Computed values

| Crystal | Space group | System | Theory | Remark | Result | experiment |
|---|---|---|---|---|---|---|
| Sb | P63/mmc | - | PBE+D3(BJ) | - | Debye temperature (elastic) 190.2 K | Sb (rhombohedral, R-3m): Debye temperature 211 K |
| SnGe3Se3Te | Pm | biaxial ε∥ = -1.5%, (001) plane | rev-vdW-DF2 | - | cell length a 4.577 Å; lattice parameter b 3.939 Å; c-axis length 11.24 Å; ρ 5.742 g/cc; avg. NN distance rNN 2.659 Å; shortest center-to-vertex distance in the Se coordination polyhedron 2.578 Å | - |
| TiGeSi | Fdd2 | - | PBE | - | DOS within ~0.2 eV of EF 0.362 states/eV per atom | - |
| selenious anhydride (SeO2) | Pmc2_1 | (001) in-plane biaxial strain of +2%, no out-of-plane cell relaxation | PBE+D3(BJ) | - | calculated lowest direct band-gap energy E_dir 3.523 eV | - |
| Si3GeN4SeO | P1 | P1 configuration, 38% heteroatomic pairs | RPBE | doubtful: it includes the strain energy of another functional's geometry | configurational energy relative to the ordered P1 structure containing 46% unlike pairs 5.574 meV/atom | - |
| NaLa2FeO6 | R-3 | biaxial ε∥ = +2%, (11-20) plane | LAK | - | highest spin magnetic moment among all atomic sites 2.712 μB | - |
| BiFe2CoO6 | P2_1/c | - | PBE+U | - | highest spin magnetic moment among all atomic sites 4.180 μB | - |
| corundum vanadium trioxide | R-3c | biaxial ε∥ = -0.75%, (0001) plane | SevenNet-0 (machine-learned potential) | doubtful: it relaxed to a cell whose proportions differ from the given one's by over 8% | cell volume per atom 10.7 Å³ per atom | unstrained V2O3 (R-3c): volume 9.88 Å³/atom (diffraction) |
| SrAl4 | I4/mmm | biaxial ε∥ = +0.8%, (100) plane | PET-MAD-S 1.6 (machine-learned potential) | - | energy relative to the unstrained structure 0.816 meV/atom; average of the two in-plane principal stresses (tension taken as positive) 0.777 GPa | - |
| ZrTa2N3 | C2/m | +0.75% axial strain in the [001] direction | PBE | - | distance from Ta to its farthest first-shell neighbor 2.248 Å; average lateral strain -0.214 % | - |
| CaBAs | C2/m | biaxial ε∥ = -1.2%, (001) plane | r²SCAN | - | distance from As to its farthest first-shell neighbor 2.671 Å; strain component in the direction normal to (001) 0.989 % | - |
| CoNiSn4 | P4/mmm | - | RPBE | without LO-TO splitting | highest-frequency Γ mode without LO–TO splitting 188 1/cm | - |
| titanium orthosilicate (TiSiO4) | Cmmm | - | PBEsol | - | effective mass of electrons 0.82 m_0 | - |
| NaBiO2 | R-3m | - | PBE | - | effective mass of electrons 0.46 m_0 | - |
| calcium titanium trioxide (CaTiO3) | R3m | - | MACE-MPA-0 (machine-learned potential) | - | cell volume per atom 12.0 Å³ per atom | CaTiO3 (Pnma): volume 11.18 Å³/atom (298 K, diffraction) |
| L10 AuCu | P4/mmm | - | PBEsol | doubtful | mean magnitude of the group velocity on the Fermi surface 9.611 10⁵ m/s | - |
| germanium-II | - | - | PBEsol | - | DOS within ~0.2 eV of EF 0.389 states/eV per atom; mean magnitude of the group velocity on the Fermi surface 13.62 10⁵ m/s | - |
| fluorite-type CoSi2 | Fm-3m | +1.2% biaxial strain in the (001) plane | PBE | - | cell volume per atom 12.9 Å³ per atom | unstrained CoSi2 (Fm-3m): volume 12.87 Å³/atom (diffraction) |
| CSiO4 | P2_1 | - | PBE | - | C-site bond length averaged over the 4 nearest neighbours 1.386 Å | - |
| Zr2VWSe8 | - | sheet, on the lattice of Zr2VWS8 | PBE | - | DOS within ~0.2 eV of EF 0.553 states/eV per atom; spin polarization ratio near the Fermi energy 32.60 % | - |
| MgCo2O3 | P3m1 | - | PBE | not the ground state; doubtful | bulk elastic modulus 121 GPa | - |
| TaVRe | Imma | -1% axial strain in the [001] direction | PBEsol | - | DOS within ~0.2 eV of EF 0.862 states/eV per atom; energy relative to the unstrained structure 0.792 meV/atom; σ (uniaxial, tension positive) -1.845 GPa | - |
| InCrO3 | R3c | - | PBE+U | - | cell volume per atom 11.5 Å³ per atom | - |
| alpha-rhombohedral elemental boron | - | -3% axial strain in the [1-100] direction | PET-MAD-S 1.6 (machine-learned potential) | - | energy relative to the unstrained structure 8.689 meV/atom; σ (uniaxial, tension positive) -13.07 GPa | - |